Calculated properties

[HSE06] BAl3P2As2 in Cmm2, #35: theoretical Eg^dir = 1.556 eV
[LDA] Sn2CuO3 in Pmmn, #59 (remark: doubtful: it includes the strain energy of another functional's geometry): formation energy from the elements = -1.18 eV per atom
[vdW-DF3-opt1] Cu4Cd3SnBi4 in P-43m: DOS within ~0.4 eV of EF = 0.353 states/eV per atom
[HSE06] AuSi4Sb2 in C2/m, #12: DOS within ~0.2 eV of EF = 0.232 states/eV per atom
[vdW-DF] ScSeF in Pmmn (remark: doubtful: it includes the strain energy of another functional's geometry): formation energy from the elements = -2.86 eV per atom
[r2SCAN] TiNb2 in P6_3/mmc, #194: D_calc = 6.987 g/cm3, ⟨dNN⟩ = 2.802 Å, lattice parameter a = 5.444 Å, lattice parameter c = 8.655 Å, average first-shell bond length around the Nb site = 2.899 Å
[HSE06] Al2InGa5As7Sb in Pm, #6, uniaxial [001] strain of +1%, laterally clamped (remark: doubtful: the result may owe much to the strain of another method's geometry): theoretical VBM–CBM gap = 0.28 eV
[CAM-B3LYP] C2HgN2O2 in Cmce, at 4.5 GPa: theoretical Eg^dir = 7.925 eV; vs observed: C2HgN2O2 (Cmce) at ambient pressure: optical gap 4.4 eV (optical measurement)
[HSE06] RbK2P in Pm-3m: DOS within ~0.4 eV of EF = 0.385 states/eV per atom
[DD-r2SCANH+SOC] Mg2Zn3S2Se3 in Imm2, #44, +1% isotropic strain within the (010) plane: theoretical Eg^dir = 3.463 eV
[PBEsol+DMFT] Ca2LuPd7P3 in I-4m2: theoretical VBM–CBM gap = 0.00 eV
[HSE06] VWRu2Ni4Si10 in C2: DOS within ~0.4 eV of EF = 0.168 states/eV per atom